Calculated properties

## tetragonal HfYGe (No. 129)
DFT-HSE06 results
lowest zone-center optical phonon frequency (negative if imaginary): 108.2 cm-1

## NaCaScF6 (P3)
DFT-PBEsol results
modulus of rigidity (Hill average): 46.67 GPa
E$_{VRH}$: 119.4 GPa
c$_{11}$: 157.0 GPa
c$_{12}$: 58.03 GPa
c$_{13}$: 63.82 GPa

## monoclinic HgLi$_2$SiSe$_3$Te (No. 8)
PET-OMat-S (machine-learned potential) results
ΔE$_f$: -0.66 eV per atom

## dhcp Pd (P63/mmc), -1.6% uniaxial strain along [11-20]
DFT-HSE06 results
volume: 15.1 Å³ per atom
lab value: unstrained Pd (Fm-3m): volume 14.75 Å³/atom (diffraction)

## hexagonal AlV$_4$TiC$_2$ (No. 187)
DFT-r2SCAN results
ΔE$_f$: -0.50 eV per atom

## orthorhombic CrVB (No. 46)
DFT (LDA) results
volume: 9.5 Å³ per atom

## tetragonal B$_2$CTe (No. 122)
DFT (LDA) results
remark: without LO-TO splitting
highest optical phonon frequency at Γ: 901 cm-1

## InScAu2Si2 (P-6m2)
DFT-r2SCAN results
mass density: 9.214 g/cm^3
mean NN distance: 2.631 Å
lattice parameter a: 4.212 Å
unit-cell parameter c: 7.153 Å
average distance from the In site to its 14 nearest neighbors: 3.182 Å